Calculated properties

| crystal | symmetry | system | theory | volume [Å³ per atom] | observed |
|---|---|---|---|---|---|
| Al5N4As | I-4m2 | - | PBEsol | 12 | - |
| r-boron nitride | R3m | under an applied pressure of 3 GPa | LDA | 8 | BN (F-43m) at ambient pressure: volume 5.91 Å³/atom (diffraction) |
| trigonal magnesium antimonate | P-31m | - | r2SCAN | 12 | MgSb2O6 (P42/mnm): volume 10.97 Å³/atom (diffraction) |
| tetragonal HfAlC2 | P4/mmm | ε_[001] = +1.2%, uniaxial | r2SCAN | 11 | - |
| orthorhombic CaIr2C2 | Fddd | - | HSE06 | 14 | - |
| tetragonal TiV2Mn3 | P4/mmm | - | PET-OMat-S (machine-learned potential) | 12 | - |
| orthorhombic Ni2GeSi | Pmc21 | - | HSE06 | 12 | - |
| hexagonal ScNi3B2 | P6/mmm | - | optB88-vdW | 11 | - |